DFT results

BaCuO2 [Cmcm] / PBEsol / DOS within ~0.4 eV of EF: 0.181 states/eV per atom
BaSrO₂, (11-20) film, approximately 8 Å thick, {110} in cubic notation, with magnesium replacing the outermost barium / HSE06@PBE / calculated min. direct gap: 3.076 eV
PtPdGeSi [Pmc2₁] / r2SCAN+SOC / DOS within ~0.2 eV of EF: 0.237 states/eV per atom
InGaS₂ [R3m] / PBE+D3(BJ) / CBM effective mass: 0.16 mₑ
anti-CdI2-type Ti₂O [P3̄m1] / SevenNet-l3i5 (machine-learned potential) / formation energy: -1.84 eV atom⁻¹
In₂SeS [Pmn2₁] / PBEsol (remark: without LO-TO splitting) / highest Γ-point phonon frequency: 292 cm^-1
Nb₂CN [P4/mmm] / PBE (remark: doubtful: it includes the strain energy of another functional's geometry) / formation energy: -0.78 eV atom⁻¹
α-SnO [P4/nmm] / PBE+D3(BJ) / volume: 17.5 Å³ per atom; vs observed: volume 18.13 Å³/atom (296 K, diffraction)
ZrTiSi₄ (110) [F222], 6.4 Å thin film / PBEsol / vacuum work function: 4.03 eV
InGaAlP₃ (010) [Cm], 5.9 Å thin film / r2SCAN+D3(BJ) / calculated bandgap: 0.91 eV
TaNb₃P₄ [Cm] / LDA / calculated bandgap: 0.00 eV
Al₂CO [P6̄m2] / HSEsol / calculated bandgap: 2.87 eV
YInTeSe (112̄0) [R3m], 4.2 Å thin film / PBEsol / surface energy: 0.45 J m⁻²
D019 YAl₃ [P6₃/mmc], neutral Al-on-Y antisite defect, 24-atom simulation cell, Y-rich chemical potentials / LAK (remark: doubtful: it includes the strain energy of another functional's geometry) / formation enthalpy: 3.55 eV
trigonal Te (0001) [P3₁21], 8.0 Å thin film / LAK / vacuum work function: 4.93 eV; vs observed: Te (P3121): work function 4.7 eV (contact potential)
Sc₂Sb₂S₃Te₃ [Cm] / PBE+D3(BJ) / formation energy: -0.83 eV atom⁻¹